Simulation summary

* SnPtSSe3 (P3m1, trigonal): DFT (PBEsol) density of states N(E) averaged over approximately EF ± 0.2 eV 0.152 states/eV per atom
* rutile iridium(IV) oxide: DFT (PBE) density of states N(E) averaged over approximately EF ± 0.2 eV 0.501 states/eV per atom
* NbRuN2Br2 (P-6m2, hexagonal): DFT (PBEsol) ρ 6.192 g/cm3, mean distance to the closest neighbouring atom 2.193 Å, a 3.376 Å, unit-cell edge length c 10.38 Å, mean distance between the ruthenium site and the 6 closest atoms 2.666 Å
* molybdenum(IV) selenide (MoSe2), two-dimensional crystal: DFT (PBE) mean 2D Young's modulus 103.7 N/m
* Li2NbBiO6 (R-3, rhombohedral): DFT (PBEsol) average volume per atom 11.2 Å³/atom
* palladium monosilicide (PdSi) (Fm-3m, cubic): PW91 average volume per atom 16.4 Å³/atom [expt.: PdSi (Pnma): volume = 14.51 Å³/atom (diffraction)]
* NbZrGe2O8 (I-4m2, tetragonal): MACE-MPA-0 (machine-learned potential) ΔHf -2.42 eV atom⁻¹
* Fe5Ni (Cmmm, orthorhombic): DFT (PBE) total magnetic moment per atom 2.29 Bohr magnetons per atom
* V2CP (P63/mmc), on the lattice of Nb2CP: r2SCAN meta-GGA density of states N(E) averaged over approximately EF ± 0.2 eV 0.602 states/eV per atom
* CaBi2SnO6 (R-3, rhombohedral): HSE06 hybrid DFT calculated bandgap 3.98 eV
* Na2Sr2CS (P-6), +1.5% uniaxial strain along [0001]: DFT (PBEsol) average volume per atom 21.6 Å³/atom
* SrGaSnH (P3m1, trigonal): MACE-MPA-0 (machine-learned potential) softest optical mode frequency at q = 0 (negative if unstable) 99.73 cm^-1